Calculated properties

Q: What does DFT-r2SCAN give for Sn<sub>3</sub>Ba<sub>9</sub>O<sub>2</sub> [P-3m1, #164]?
A: The volume is 35.9 Å³/atom.

Q: What does DFT-r2SCAN give for NbCuS<sub>2</sub> [P6<sub>3</sub>mc, #186]?
A: The volume is 16.4 Å³/atom.

Q: What does DFT-r2SCAN give for NbTiAs [Pnma, #62]?
A: The volume is 16.7 Å³/atom.

Q: What does DFT-r2SCAN give for MgLa<sub>2</sub>O<sub>2</sub>Se<sub>2</sub> [Ibam, #72]?
A: The volume is 22.2 Å³/atom.

Q: What does r2SCAN+rVV10 give for Bi2In4S9 [P21/m]?
A: The volume is 23.5 Å³/atom.
In the lab, it shows a volume of 23.40 Å³/atom (diffraction).

Task: estimate the r2SCAN+U+rVV10 result for V<sub>6</sub>Cu<sub>7</sub>O<sub>19</sub> [P-1, #2].
Answer: volume 10.6 Å³/atom

Task: estimate the DFT-r2SCAN result for Cu<sub>6</sub>Pd [R-3m, #166].
Answer: volume 12.0 Å³/atom

Task: estimate the DFT-r2SCAN result for ReZr<sub>7</sub>Hf<sub>8</sub>O<sub>32</sub> [P1, #1].
Answer: volume 11.3 Å³/atom

Task: estimate the DFT-r2SCAN result for Sn<sub>16</sub>InBe<sub>15</sub>P<sub>32</sub> [P-4, #81].
Answer: volume 20.2 Å³/atom

Task: estimate the DFT-r2SCAN result for ZrCu<sub>2</sub>Ba<sub>2</sub>S<sub>5</sub> [C2/m, #12].
Answer: volume 22.3 Å³/atom

Q: What does r2SCANh give for Ti<sub>15</sub>MnS<sub>32</sub> [R-3m, #166]?
A: The volume is 19.6 Å³/atom.

Q: What does DFT-r2SCAN give for Ti16Sn3MoO40 [P1]?
A: The volume is 10.8 Å³/atom.

Task: estimate the DFT-r2SCAN result for Ga<sub>2</sub>Au [Fm-3m, #225].
Answer: volume 18.9 Å³/atom
Experimentally, it has a volume of 18.57 Å³/atom (diffraction).

Task: estimate the DFT-r2SCAN result for AlAcSr [P6<sub>3</sub>/mmc, #194].
Answer: volume 35.5 Å³/atom

Task: estimate the optB86b-vdW result for LuSeBr [Pmmn, #59].
Answer: volume 29.1 Å³/atom

Task: estimate the r2SCAN+rVV10 result for Sc<sub>2</sub>TeSe<sub>2</sub> [Immm, #71].
Answer: volume 26.7 Å³/atom

Q: What does DFT-HSE06 give for Cu<sub>15</sub>Sr<sub>8</sub>LiO<sub>16</sub> [C2/m, #12]?
A: The volume is 14.7 Å³/atom.

Q: What does r2SCAN+rVV10 give for In<sub>2</sub>ZnCu<sub>2</sub>S<sub>5</sub> [C222<sub>1</sub>, #20]?
A: The volume is 20.6 Å³/atom.

Task: estimate the DFT-r2SCAN result for LaHf27Zr26N54 [P-1].
Answer: volume 11.9 Å³/atom

Task: estimate the DFT-HSE06 result for InCu<sub>16</sub>La<sub>7</sub>O<sub>32</sub> [C2, #5].
Answer: volume 11.8 Å³/atom

Task: estimate the DFT-r2SCAN result for CrIr5 [Cmmm].
Answer: volume 13.9 Å³/atom

Q: What does DFT-r2SCAN give for W<sub>8</sub>Nb [I4/mmm, #139]?
A: The volume is 16.1 Å³/atom.

Q: What does r2SCAN+rVV10 give for CuC<sub>3</sub>N<sub>7</sub>H<sub>4</sub> [P-1, #2]?
A: The volume is 10.8 Å³/atom.
As measured, it has a volume of 11.46 Å³/atom (173 K, diffraction).

Q: What does DFT-r2SCAN give for CaPd2Si2 [I4/mmm]?
A: The volume is 17.4 Å³/atom.